Calculated properties

formula  space group  system  measured  theory  remark  result
rhombohedral Ga2B3NP4  R3m  -  -  r²SCAN-L  -  density of states within about 0.2 eV of the Fermi level 0.049 states/eV per atom
monoclinic C4H12Ag2N4O8Pt  P2_1/c  at 1 GPa  -  HSE06+D3  -  lattice constant a 3.535 Å; lattice constant b 8.977 Å; lattice constant c 19.98 Å; density 3.491 g/cm³; mean distance to the nearest neighbour 1.207 Å; shortest distance from H to its first shell of neighbours 1.010 Å
triclinic W2Mo4AlGa  P1  -  -  SevenNet-0 (machine-learned potential)  -  transverse speed of sound in a polycrystal 2.783 km/s; elastic Debye temperature 373.4 K
tetragonal Hf8NiPd  P4/mmm  [110] axis strained uniaxially by -1%  -  r2SCAN  -  lattice constant a 3.164 Å; lattice constant c 19.98 Å; density 13.22 g/cm³; mean distance to the nearest neighbour 2.912 Å; shortest distance from Hf to its first shell of neighbours 2.740 Å; longest distance from Hf to its first shell of neighbours 3.608 Å
TiNi4Al5  P4/mmm  -2% biaxial strain in the (001) plane  -  MEAM (force field)  doubtful: it relaxed to a cell whose proportions differ from the given one's by over 8%  volume 12.8 Å³ per atom
rhombohedral BiFeO3  R3c  +3.6% shear strain between [0001] and [11-20]  -  r²SCAN+rVV10  -  mean electron mass 3.12 electron masses
tetragonal BeMnTe2  I-42d  -  -  MACE-MPA-0 (machine-learned potential)  not the ground state  energy of formation -0.22 eV per atom
cubic FeNi3S4  P-43m  +1% (001) biaxial strain  -  PBEsol  -  density of states within about 0.2 eV of the Fermi level 0.580 states/eV per atom; spin polarisation near the Fermi level 48.43 %; largest spin moment on one atom 0.741 μB; magnetocrystalline anisotropy (positive for an easy axis) -0.002 meV/atom; magnetocrystalline anisotropy per volume (positive for an easy axis) -0.015 MJ/m³; orbital moment of the most magnetic element -0.007 μB
zeta′-Au5Sn  -  +4.5% shear, axes [0001] and [1-100]  unstrained Au5Sn (R32): band gap 0 eV (a metal, no gap)  r2SCAN  -  calculated band gap 0.00 eV
tetragonal Cs4RbAuO2Se  P4/mmm  -  -  PBEsol  doubtful  mean electron mass 0.54 electron masses
orthorhombic BaHf4O9  Pmmn  -  -  CHGNet 0.3.0 (machine-learned potential)  without LO-TO splitting  top optical phonon 833 cm⁻¹
monoclinic Hf2Nb3Te4  Cm  -  -  HSE06  -  density of states within about 0.2 eV of the Fermi level 0.316 states/eV per atom
LiNbO3-type zinc metagermanate  -  at 3 GPa  -  r2SCAN  -  mean electron mass 0.26 electron masses
tetragonal Na2MgSiS4  I-42m  in the Na2MgGeS4 lattice  -  PBEsol  -  elastic constant C13 12.73 GPa; elastic constant C33 108.3 GPa; elastic constant C44 8.90 GPa; Poisson's ratio (Hill average) 0.307; longitudinal speed of sound in a polycrystal 4.660 km/s; transverse speed of sound in a polycrystal 2.459 km/s
orthorhombic CaPdAgSn2  F222  F222 site ordering  -  optB88-vdW  doubtful: it includes the strain energy of another functional's geometry  energy of formation -0.42 eV per atom
La4PtSe3  Cmmm  +1% uniaxial strain along [010], other dimensions held  -  vdW-DF  -  density of states within about 0.2 eV of the Fermi level 0.732 states/eV per atom
Pb2SnTiO6  Fm-3m  +0.75% biaxial strain in the (001) plane  -  PBEsol  -  volume 12.9 Å³ per atom
tetragonal Mg5Y  P4/mmm  -  -  rSCAN  -  reflectance at 589 nm 72.05 %; refractive index at 589 nm 2.179; extinction coefficient at 589 nm 4.591; refractive index at 193 nm 0.344; extinction coefficient at 193 nm 1.465
La2NiGaO6  C2/m  spins alternating (110) planes  -  r2SCAN  -  density 7.160 g/cm³; mean distance to the nearest neighbour 2.004 Å
TiWAl6  C2/m  +1% uniaxial strain along [100]  -  WC  -  density of states within about 0.2 eV of the Fermi level 0.238 states/eV per atom
Mg4GaSn5  P4/mmm  +2% uniaxial strain along [110]  -  r2SCAN  -  lattice constant a 3.346 Å; lattice constant c 20.95 Å; density 5.387 g/cm³; mean distance to the nearest neighbour 3.127 Å; shortest distance from Ga to its first shell of neighbours 3.125 Å; longest distance from Ga to its first shell of neighbours 3.346 Å
trigonal SnGe2SeTe2  P-3m1  +2% (11-20) biaxial strain  -  PBEsol  -  volume 26.6 Å³ per atom
C24H22N2O4  P-1  -  -  PET-OMat-S+D3(BJ) (machine-learned potential)  without LO-TO splitting  top optical phonon 3184 cm⁻¹
rhombohedral manganese(III) sulfide  R-3c  -1% (0001) biaxial strain  -  HSE06  -  largest spin moment on one atom 3.444 μB
tetragonal Ba2CoAgN  P4/mmm  -  -  LDA  doubtful: it includes the strain energy of another functional's geometry  energy of formation -0.45 eV per atom
orthorhombic CoPb2  Fddd  in the CoIn2 lattice  -  vdW-DF2  -  density of states within about 0.4 eV of the Fermi level 0.693 states/eV per atom
Ti3IrNi3Si5  R3m  +1% biaxial strain in the (0001) plane  -  r2SCAN  -  strain normal to the (0001) plane -0.816 %
C18Br2F10N2S2  P21/c  -  -  HSE06+D3  -  calculated smallest direct gap 3.217 eV
Mo2IrO6  P-3m1  at 5 GPa  -  HSE06  not the ground state  net moment 0.43 μB per atom
delafossite CuAlO2  R-3m  +1% uniaxial strain along [1-100]  -  HSE06  -  calculated band gap 3.48 eV
CaRh3Ge2  P6/mmm  -3% uniaxial strain along [0001]  -  HSE06  doubtful  energy relative to the unstrained cell 9.634 meV/atom
orthorhombic CoPd  Pmma  -3% (001) biaxial strain  unstrained CoPd (alloy, Fm-3m): ordered moment 2 μB (for Co, neutron diffuse scattering)  rMS-RPBEl  -  density of states within about 0.2 eV of the Fermi level 0.631 states/eV per atom; mean Fermi velocity 4.060 10⁵ m/s; spin polarisation near the Fermi level -58.45 %; largest spin moment on one atom 2.057 μB